DFT-PBEsol gives Cl substituting for O (site 3 of 3) in MgSiO3 [C2/m] (1 in 18) a unit-cell parameter a of 12.57 angstrom, a lattice parameter b of 2.972 angstrom, a c lattice constant of 5.661 angstrom, an avg. dopant–NN distance of 2.228 angstrom and a volume change per atom of 3.727 %. DFT-PBE gives Ta_Ti in FeB-type titanium monosilicide (x_Ta = 12.5%) a unit-cell parameter a of 6.521 angstrom, a lattice parameter b of 3.660 angstrom, a c lattice constant of 5.016 angstrom, a mean dopant-site bond length (CN = 7) of 2.649 angstrom and a volume change per atom of 0.258 %. DFT-PBEsol gives Nb substituting for Mo in TaMo [Cmmm] (25% Nb) a unit-cell parameter a of 3.219 angstrom, a lattice parameter b of 4.643 angstrom, a c lattice constant of 4.456 angstrom, a mean dopant-site bond length (CN = 8) of 2.787 angstrom and a volume change per atom of 1.743 %. PBE+D3(BJ) predicts that Ti_Hf (site 1 of 3) in Hf3SSe5 [P3m1] (1 in every 12 substituted) has a unit-cell parameter a of 3.687 angstrom, a c lattice constant of 18.00 angstrom, a mean dopant-site bond length (CN = 6) of 2.534 angstrom and a volume change per atom of -1.189 %. DFT-r2SCAN predicts that A15 Mo3Ga [Pm-3n] has a unit-cell parameter a of 4.947 angstrom. Experimentally, it has a = 4.945 Å (A15). PBE+D3(BJ) gives Sb4SeTe5 [C2/m] a unit-cell parameter a of 7.326 angstrom, a lattice parameter b of 4.233 angstrom and a c lattice constant of 19.86 angstrom. DFT-PBE gives Sn_Ga (site 1 of 5) in AlGa5P6 [P3m1] (x_Sn = 5%) a unit-cell parameter a of 3.904 angstrom, a c lattice constant of 19.21 angstrom, a mean dopant-site bond length (CN = 4) of 2.534 angstrom and a volume change per atom of 1.357 %. DFT-r2SCAN predicts that Sn3Ge4Si3 [Cm] has a unit-cell parameter a of 13.71 angstrom, a lattice parameter b of 4.162 angstrom and a c lattice constant of 10.14 angstrom. PBE+D3(BJ) gives S substituting for Se (6-fold site) in Bi3Se4 [R-3m] (6.25% S) a unit-cell parameter a of 4.316 angstrom, a c lattice constant of 36.67 angstrom, a mean dopant-site bond length (CN = 6) of 3.005 angstrom and a volume change per atom of -0.516 %. PBE+D3(BJ) gives Ga_Sn (site 3 of 3) in Sn3PbO4 [P4mm] (x_Ga = 8.33%) a unit-cell parameter a of 3.844 angstrom, a c lattice constant of 9.594 angstrom, a mean dopant-site bond length (CN = 4) of 2.191 angstrom and a volume change per atom of -2.609 %. DFT-PBEsol gives Zn_In (site 1 of 2) in AlGa2In2As5 [Cm] (1 in every 6 substituted) a unit-cell parameter a of 7.092 angstrom, a lattice parameter b of 4.100 angstrom, a c lattice constant of 16.93 angstrom, a mean dopant-site bond length (CN = 4) of 2.418 angstrom and a volume change per atom of -2.055 %. DFT-PBEsol gives Pb2SSe [R-3m] a unit-cell parameter a of 4.241 angstrom, a c lattice constant of 20.77 angstrom, a calculated density of 8.091 g/cm^3, a ⟨dNN⟩ of 2.979 angstrom and a minimum atomic pair distance r_min of 2.960 angstrom. DFT-r2SCAN predicts that Al substituting for In (site 2 of 3) in In6As5N [P31m] (1 in 18) has a unit-cell parameter a of 7.207 angstrom, a c lattice constant of 6.793 angstrom, an avg. dopant–NN distance of 1.894 angstrom and a volume change per atom of -1.538 %. DFT-r2SCAN gives Ge_Si in SiO2 (silica) [C2/c] (1 in every 12 substituted) a unit-cell parameter a of 8.937 angstrom, a lattice parameter b of 4.889 angstrom, a c lattice constant of 8.661 angstrom, a mean dopant-site bond length (CN = 4) of 1.731 angstrom and a volume change per atom of 0.440 %. DFT-PBE predicts that Mg_Li (site 1 of 2) in NbTaLi2O6 [R3] (1 in every 8 substituted) has a unit-cell parameter a of 5.202 angstrom, a c lattice constant of 13.98 angstrom, a mean dopant-site bond length (CN = 6) of 2.128 angstrom and a volume change per atom of 0.629 %. DFT-PBE predicts that Cl substituting for B in ZrTaB2 [R-3m] (25% Cl) has a unit-cell parameter a of 3.392 angstrom, a c lattice constant of 18.72 angstrom, a mean dopant-site bond length (CN = 6) of 3.054 angstrom and a volume change per atom of 16.68 %. DFT-PBE predicts that TiHfSi4 [P2/c] has a unit-cell parameter a of 6.082 angstrom, a lattice parameter b of 4.932 angstrom, a c lattice constant of 6.085 angstrom, a calculated density of 6.166 g/cm^3, a ⟨dNN⟩ of 2.570 angstrom and a conventional unit-cell parameter β of 91.96 degrees. DFT-PBE gives NaMnO2 (sodium manganese dioxide) [P-1] a unit-cell parameter a of 2.859 angstrom, a lattice parameter b of 3.256 angstrom and a c lattice constant of 5.578 angstrom. DFT-PBEsol gives FeSbS [P2_1/c] a unit-cell parameter a of 5.974 angstrom, a lattice parameter b of 5.843 angstrom, a c lattice constant of 5.959 angstrom, a calculated density of 7.261 g/cm^3, a ⟨dNN⟩ of 2.292 angstrom and a conventional unit-cell parameter β of 112.8 degrees. In experiments on it, a = 6.049, b = 5.934, c = 6.051 Å (single crystal, single-crystal X-ray diffraction, on the paper's own axes) and the density is 6.72 g/cm³ (gudmundite, mineral, specific gravity). DFT-PBE gives Hf2CuAl3 [R-3m] a unit-cell parameter a of 5.273 angstrom and a c lattice constant of 12.47 angstrom. DFT-r2SCAN predicts that Hf4TiC5 [C2/m] has a unit-cell parameter a of 5.620 angstrom, a lattice parameter b of 3.245 angstrom and a c lattice constant of 13.33 angstrom. DFT-PBE predicts that Ni2Fe3 [C2/m] has a unit-cell parameter a of 8.314 angstrom, a lattice parameter b of 2.505 angstrom and a c lattice constant of 6.216 angstrom. DFT-PBEsol predicts that Zr substituting for Ti (next to 4 C and 2 N) in Ti4C3N [Pm-3m] (1 in 16) has a unit-cell parameter a of 4.298 angstrom, a mean dopant-site bond length (CN = 6) of 2.208 angstrom and a volume change per atom of 1.923 %. DFT-r2SCAN predicts that As_Te in Pb2STe [R-3m] (x_As = 14.3%) has a unit-cell parameter a of 4.414 angstrom, a c lattice constant of 21.31 angstrom, a mean dopant-site bond length (CN = 6) of 3.006 angstrom and a volume change per atom of -1.830 %. DFT-PBEsol gives Si_C (next to 3 Hf and 3 W) in Al2WHf3C2 [P3m1] (1 in every 8 substituted) a unit-cell parameter a of 3.224 angstrom, a c lattice constant of 14.07 angstrom, a mean dopant-site bond length (CN = 6) of 2.408 angstrom and a volume change per atom of 3.449 %. DFT-r2SCAN predicts that Al3Ga2Sb5 [Imm2] has a unit-cell parameter a of 4.363 angstrom, a lattice parameter b of 21.80 angstrom, a c lattice constant of 6.158 angstrom, a calculated density of 4.702 g/cm^3, a ⟨dNN⟩ of 2.664 angstrom and a minimum atomic pair distance r_min of 2.657 angstrom. DFT-PBE gives Sn_Sb (next to 2 Ga and 2 In) in Ga3InSb4 [Amm2] (x_Sn = 25%) a unit-cell parameter a of 4.395 angstrom, a lattice parameter b of 9.049 angstrom, a c lattice constant of 12.65 angstrom, a mean dopant-site bond length (CN = 4) of 2.746 angstrom and a volume change per atom of -0.038 %. DFT-PBE gives cristobalite-type BAsO4 [I-4] a unit-cell parameter a of 4.577 angstrom, a c lattice constant of 6.862 angstrom, a calculated density of 3.458 g/cm^3, a ⟨dNN⟩ of 1.519 angstrom and a minimum atomic pair distance r_min of 1.480 angstrom. In experiments on it, a = 4.468, c = 6.81 Å (H0_7) and the density is 3.64 g/cm³ (tetragonal, 298 K). DFT-PBEsol predicts that O substituting for N (next to 3 Ge) in Ge3Si3N8 [P-6] (6.25% O) has a unit-cell parameter a of 7.901 angstrom, a c lattice constant of 2.998 angstrom, a mean dopant-site bond length (CN = 3) of 1.924 angstrom and a volume change per atom of 1.739 %. DFT-PBEsol gives ZnCa2N2 [I4/mmm] a unit-cell parameter a of 3.548 angstrom, a c lattice constant of 12.46 angstrom, a calculated density of 3.674 g/cm^3, a ⟨dNN⟩ of 2.045 angstrom and a minimum atomic pair distance r_min of 1.821 angstrom. Measurements on it find a = 3.583, c = 12.658 Å (powder X-ray diffraction). DFT-PBE predicts that PdPtGeSi [P2_1/m] has a unit-cell parameter a of 5.744 angstrom, a lattice parameter b of 3.613 angstrom, a c lattice constant of 6.173 angstrom, a calculated density of 10.43 g/cm^3, a ⟨dNN⟩ of 2.467 angstrom and a conventional unit-cell parameter β of 90.35 degrees. rev-vdW-DF2 gives MgIn2Se4 (magnesium indium selenide) [R-3m] a unit-cell parameter a of 4.096 angstrom and a c lattice constant of 39.89 angstrom. Experimentally, it has a = 4.03, c = 39.7 Å.